Simulation summary

With DFT (r2SCAN), we obtain for the (010) face of PdTeSe in #11 (film 11.7 angstroms in thickness) a specific surface energy of 0.71 J m⁻².

With DFT (PBEsol), we obtain for the (100) face of ordered HgSe0.5Te0.5 in #31 (film 6.7 angstroms in thickness) an ionization potential of 5.08 eV.

Calculations on the (100) surface of MnVSb2O8 in Cmmm (9.7 Å film) with SOGGA yield a WF of 5.54 eV.

With hybrid DFT (HSE06), we obtain for a neutral tantalum vacancy (VTa) in ZnTa2N4 in #227 (cell size N_atoms = 28) (remark: doubtful: the moment doesn't fit the electron count, so bands are partly filled on this k-mesh) a calculated ε(lowest unoccupied) − ε(highest occupied) of 0.000 eV, a net spin magnetisation per cell of 2.75 μB and a maximum site-projected spin moment of 0.490 μB.

Calculations on a neutral ruthenium vacancy (VRu) in RuPtNi2Al2 in #99 (cell size N_atoms = 24) with HISS yield a DOS within ~0.4 eV of EF of 0.442 states/eV per atom.

With DFT (LDA), we obtain for Si substituting for Ga (6-fold site) in SrNiGa3 in I4mm (16.7% Si) a DOS within ~0.4 eV of EF of 0.453 states/eV per atom.

Calculations on a sheet of gamma-InSe in R3m (3 layers) with rVV10 yield an electron affinity (EA) of 5.13 eV. Experiment gives InSe (layered, R3m) an electron affinity of 4.45 eV (few layers).

Calculations on RbSc5Te7Se in Cm with DFT (LDA) yield a calculated energy band gap of 0.34 eV.

With r2SCAN+SOC, we obtain for BaPtSn3 in #107 a DOS within ~0.4 eV of EF of 0.315 states/eV per atom.

Calculations on the (001) surface of Pt3AgCu8 in C2/m (12.8 Å film) with r2SCAN+rVV10 (remark: doubtful: the cells may differ in a second way, such as a distortion that only some of them made, so their differences needn't come from the stated change) yield a WF of 4.93 eV.

Calculations on SnSe5 in #12 with MACE-MPA-0+D3(BJ) (machine-learned potential) yield a G_VRH of 12.15 GPa, a Young's modulus E in the Hill approximation of 32.86 GPa and a Poisson's ratio (Voigt–Reuss–Hill average) of 0.352.

With DFT (r2SCAN), we obtain for Cu4CrSe4 in I-42m a DOS within ~0.4 eV of EF of 0.422 states/eV per atom, a spin polarization near the Fermi level of 71.11 % and a maximum site-projected spin moment of 2.933 μB.

With MACE-MPA-0 (machine-learned potential), we obtain for MgAl2GeO6 in #15 a ΔHf of -2.65 eV/atom.

Calculations on substitutional phosphorus on the sulfur site (PS) in PdPt3S4 in #84 (1 out of 16) with DFT (r2SCAN) yield a unit cell dimension a of 6.437 angstrom, a lattice parameter c of 6.644 angstrom, an average nearest-neighbor distance at the 4-coordinate dopant site of 2.308 angstrom and a volume change per atom of 0.249 %.

Calculations on Au4InSn2 in #55 with DFT (r2SCAN) (remark: doubtful) yield a DOS within ~0.4 eV of EF of 0.296 states/eV per atom.

Calculations on substitutional indium on the zinc site (InZn) in YSc2Pd4Zn in #166 (1 out of 4) with hybrid DFT (HSE06) yield a DOS within ~0.4 eV of EF of 0.495 states/eV per atom.

Calculations on the (11-20) face of YAgAl in #187 (film 6.9 angstroms in thickness) with MACE-MPA-0 (machine-learned potential) (remark: doubtful: the cells may differ in a second way, such as a distortion that only some of them made, so their differences needn't come from the stated change) yield a specific surface energy of 1.07 J m⁻².

Calculations on the (100) face of HoCuAs2 in #129 (film 3.9 angstroms in thickness) with DFT (PBEsol) yield a magnetic moment of 0.89 μ_B/atom.

Calculations on the (10-11) face of ScFe6Ge6 in #191 (film 3.8 angstroms in thickness) with LDA+SOC (remark: not the ground state) yield a DOS within ~0.2 eV of EF of 1.069 states/eV per atom, a maximum site-projected spin moment of 2.122 μB and a maximum absolute local orbital moment of 0.069 μB.

Calculations on substitutional phosphorus on the sulfur site (PS) in YPd3S4 in #223 (1 out of 16) with hybrid DFT (HSE06) yield an energy of substitution of 0.57 eV.

Calculations on the (100) surface of AgInBi in Immm (8.3 Å film) with hybrid DFT (HSE06) (remark: doubtful: it includes the strain energy of another functional's geometry) yield a specific surface energy of 0.54 J m⁻².

Calculations on a neutral tungsten vacancy (VW) (8-fold site) in W2B3 in #44 (cell size N_atoms = 25) with TM yield a DOS within ~0.4 eV of EF of 0.246 states/eV per atom.

Calculations on LiSmTe2 in #166 with DFT (PBEsol) yield a calculated energy band gap of 0.00 eV.

Calculations on HfZrSn in #129 with MACE-MPA-0 (machine-learned potential) yield a bulk modulus K of 103 GPa.